Calculated properties

At the PBE level, lithium gallium oxide (P63/mmc) shows a heat of formation of -1.78 eV/atom.
At the PET-OMat-S (machine-learned potential) level, VReS2Te2 (P-6m2) (remark: doubtful: it includes the strain energy of another functional's geometry) shows a heat of formation of -0.22 eV/atom.
According to LDA, CdZnSiO4 (Imma) has a heat of formation of -2.06 eV/atom.
According to MS2, RbKMg2F6 (Fm-3m) (remark: doubtful: it includes the strain energy of another functional's geometry) has a heat of formation of -3.21 eV/atom.
At the rev-vdW-DF2 level, HfMoSi4 (F222) (remark: doubtful: it includes the strain energy of another functional's geometry) shows a heat of formation of -0.41 eV/atom.
At the PBE+U level, EuV6Ge6 (P6/mmm) shows a heat of formation of -0.31 eV/atom.
According to PBE, Ni3Zn2Ga (P4/mmm) has a heat of formation of -0.29 eV/atom.
According to PBEsol, zinc-blende CrSb (F-43m) has a heat of formation of 0.77 eV/atom. When CrSb (P63/mmc) is measured, the formation enthalpy is -6 kJ/mol (give or take 0.028, at 298 K, by direct synthesis calorimetry).
According to PBE+D3, Cd7HgSe6Te2 (Amm2) has a heat of formation of -0.50 eV/atom.
At the PET-OMAD-S (machine-learned potential) level, AlSc4N5 (R-3m) shows a heat of formation of -1.92 eV/atom.
According to PBEsol, TaIrO4 (P21/c) has a heat of formation of -1.91 eV/atom.
At the PET-MAD-S 1.6 (machine-learned potential) level, AlInN2 (R-3m) shows a heat of formation of -0.57 eV/atom.
According to PBE, Ba3Hf3Al2 (P-4m2) (remark: doubtful: it includes the strain energy of another functional's geometry) has a heat of formation of 0.45 eV/atom.
According to MACE-MPA-0+D3(BJ) (machine-learned potential), SrSnBr4 (P4/nmm) has a heat of formation of -1.63 eV/atom.
At the PET-OMat-S (machine-learned potential) level, Cd7ZnS8 (P3m1) shows a heat of formation of -0.66 eV/atom.
At the vdW-DF-cx level, NiMo (Pm-3m) shows a heat of formation of 0.27 eV/atom.